Computed values

trigonal Pb$_2$CdO$_3$ (P$\bar{3}$); r²SCAN+rVV10; atomic volume 19.9 Å³ per atom
CuBeBr3 (C222); r²SCAN+rVV10; density 4.48 g/cm³; signed distance to the hull of all other phases (positive above) 29 meV atom⁻¹; E$_{coh}$ 3.29 eV per atom
CaMn2O5 (C2/m); r²SCAN+U; formation energy per atom -2.10 eV per atom
tetragonal Rb$_2$RaH$_4$ (I$\bar{4}$2d); r2SCAN meta-GGA; computed band-gap energy 3.33 eV
InBr2F (C2/m), (001) surface; band alignment (HSE06, as a correction to r²SCAN+rVV10); lowest carrier injection barrier from GaAs calculated with the HSE06 hybrid functional -0.33 eV; HSE06 conduction band offset relative to GaAs -0.33 eV; HSE06 VBO for holes coming from GaAs 2.78 eV
rhombohedral PbHgF$_6$ (R$\bar{3}$), (01$\bar{1}$2)-oriented surface; r2SCAN meta-GGA; ΔE$_{ads}$(CO) with the XC functional of this run -0.44 eV
InCl (Cmcm); a fit to the RPA's screening (on r²SCAN's bands); screening wave vector 1.17 Å⁻¹
YCuPb (P63mc); r2SCAN meta-GGA; density 8.89 g/cm³; signed distance to the hull of all other phases (positive above) 21 meV atom⁻¹; E$_{coh}$ 4.12 eV per atom; N(E$_F$) 0.12 per eV per atom
tetragonal NaPt$_3$P (P4/nmm), (201)-oriented surface; r2SCAN meta-GGA; work function Φ 4.82 eV
Na2TlCuO2 (I4/mmm); HSE06 hybrid DFT; computed band-gap energy 0.74 eV
orthorhombic Pd$_5$P (Cmcm); r2SCAN meta-GGA; density 10.68 g/cm³; signed distance to the hull of all other phases (positive above) 40 meV atom⁻¹; E$_{coh}$ 4.31 eV per atom; N(E$_F$) 0.44 per eV per atom
hexagonal NdPtSb (P6$_3$/mmc); r2SCAN meta-GGA; density 10.40 g/cm³; N(E$_F$) 0.349 per eV per atom
orthorhombic YNiIr$_2$B$_2$ (Cmmm); r2SCAN meta-GGA; formation energy per atom -0.70 eV per atom
monoclinic Pb$_2$HgO$_2$I$_2$ (C2/m); HSE06 hybrid DFT; computed E$_g$^dir 2.86 eV
B2 PdBe, (101)-oriented surface; DFT (PBE); E$_{surf}$ 1.63 J m⁻²
tetragonal Pd$_8$Ag$_2$CAs (P4/mmm); r2SCAN meta-GGA; atomic volume 15.2 Å³ per atom
hexagonal ScOsSi (P$\bar{6}$2m), (11$\bar{2}$1)-oriented surface; RPBE; RPBE ΔE$_{ads}$(*N) -0.93 eV
Hg-doped Al$_{17}$Ga$_{13}$In$_6$N$_{36}$; HSE06 level and multiphonon plus radiative capture, with detailed balance; DLTS peak position 581 K
ZnNi4B4 (Pmmn); r2SCAN meta-GGA; formation energy per atom -0.20 eV per atom
rhombohedral LiCe$_3$N$_3$Te$_2$ (R3m); r²SCAN+rVV10; atomic volume 20.0 Å³ per atom
triclinic Bi$_2$B$_8$O$_{15}$ (P$\bar{1}$); r2SCAN meta-GGA; atomic volume 12.0 Å³ per atom; vs measured: volume 12.05 Å³/atom (293 K, diffraction)
K3TaS4 (Pnma), P on S's site; r²SCAN+rVV10, against HSE06's band edges; depth of the donor charge transition level from the CBM 3.15 eV; energy of the defect's acceptor level (E$_{VBM}$ = 0) 1.62 eV; deepest defect transition level, from the nearer of the VBM and CBM 1.62 eV
monoclinic La$_6$ThO$_{10}$(O$_2$) (C2/m); r2SCAN meta-GGA; atomic volume 15.7 Å³ per atom
Al Σ11(113) with two C; VASP (PBEsol); grain boundary formation energy -0.221 J m⁻²; grain boundary segregation energy -0.472 eV per solute; GB expansion 0.296 Å